First-principles data

Compound  Space group  Case  measured  Method  Calculated energy band gap [eV]
cubic BAs  F-43m  +4.5% uniaxial strain along [111]  unstrained BAs (cubic (zinc blende), F-43m): band gap 1.82 eV (single crystal, 300 K, UV-visible absorption)  DFT (PBEsol)  0.93
S1 Te1 Zn2  P3m1, trigonal  -1% biaxial strain in the (0001) plane  unstrained ZnS0.5Te0.5 (alloy): band gap 2.36 eV  HSE06@PBE  1.05
NaTaN2  R-3m  -  -  HSE06@PBE  2.34
L11 PtCu  R-3m, rhombohedral  at 20 GPa  -  DFT (PBEsol)  0.00
2H-carborundum  P6_3mc, hexagonal  -2.25% biaxial strain in the (10-10) plane, other dimensions held  unstrained SiC (2H, P63mc): band gap 3.2 eV  GFN1-xTB (tight binding)  2.66
InAl3Sb4 (indium aluminum antimonide)  P-43m, cubic  -  -  rSCAN  1.22
GaAlSb2 (gallium aluminum antimonide)  P3m1, trigonal  -  -  HSE06@PBE  0.73
B2 TiFe  -  -  band gap 0 eV (CsCl type, a metal, no gap)  DFT-LDA  0.00
cubic trilithium antimonide  -  -  band gap 1.25 eV (β)  DFT (r2SCAN)  1.14
cubic strontium difluoride  -  -  -  GW (G0W0@PBE)  10.18
zincblende boron nitride  -  -1% biaxial strain in the (001) plane  unstrained BN (zincblende, F-43m): band gap 6.4 eV (300 K)  GLLB-SC  6.44
InAlP2  P3m1  -1.6% biaxial strain in the (0001) plane  Al0.5In0.5P (alloy, F-43m): smallest direct gap 2.61 eV (film, 6e+17 carriers per cm³, p-type cladding layer in laser structure, photoreflectance)  PBE+SOC  1.30
cubic cadmium(II) sulfide  F-43m, cubic  +4.5% biaxial strain in the (001) plane  unstrained CdS (sphalerite, F-43m): band gap 2.4 eV  HSE06@PBE  1.78
normal spinel magnesium thioindate  -  -  -  MS2  2.26
ScCuS2 (scandium copper sulfide)  P3m1, trigonal  -  band gap 2.05 eV (powder, diffuse reflection spectroscopy)  GLLB-SC  2.06
zincblende cadmium(II) telluride  F-43m, cubic  -  band gap 1.45 eV (bulk)  WC  0.61
Tl2CdCl4 (thallium cadmium chloride)  I4/mmm, tetragonal  on the lattice of Cs2CdCl4  -  DFT (r2SCAN)  3.55
diamond cubic elemental silicon  Fd-3m, cubic  at 3 GPa  Si (cubic, Fd-3m) at ambient pressure: band gap 1.11 eV  DFT (PBEsol)  0.41
wurtzite ZnO  P63mc  +3.6% biaxial strain in the (0001) plane  unstrained ZnO (P63mc): band gap 3.2 eV (bulk)  GW (G0W0@PBE)  1.94
NaCl-type barium sulphide  -  -  band gap 3.8 eV (rock salt)  PBEsol0  3.69
CsLaS2 (cesium lanthanum sulfide)  R-3m, rhombohedral  -  -  hybrid DFT (HSE06)  3.25
hcp rhenium  -  +2.4% biaxial strain in the (0001) plane, other dimensions held  unstrained Re (P63/mmc): band gap 0 eV (a metal, no gap)  DFT (PBE)  0.00
CaMg2Sb2 (calcium magnesium antimonide)  P-3m1, trigonal  +0.5% biaxial strain in the (0001) plane  -  hybrid DFT (HSE06)  1.25
WNi intermetallic  Pm-3m, cubic  -  -  DFT (r2SCAN)  0.00